xanthoconite Ag3AsS3: theory against experiment

### Density
| source | value | notes |
|---|---|---|
| r²SCAN | 5.39 g/cm³ | calculated |
| HSE06 | 5.21 g/cm³ | calculated |
| lab | 5.5 g/cm³ | xanthoconite |
| lab | 5.53 g/cm³ | xanthoconite, X-ray cell |

### Volume
| source | value | notes |
|---|---|---|
| r²SCAN | 21.73 Å³/atom | calculated |
| SevenNet-0 (machine-learned potential) | 22.79 Å³/atom | calculated |
| LDA | 19.69 Å³/atom | calculated |
| HSE06 | 22.54 Å³/atom | calculated |
| lab | 21.45 Å³/atom | diffraction |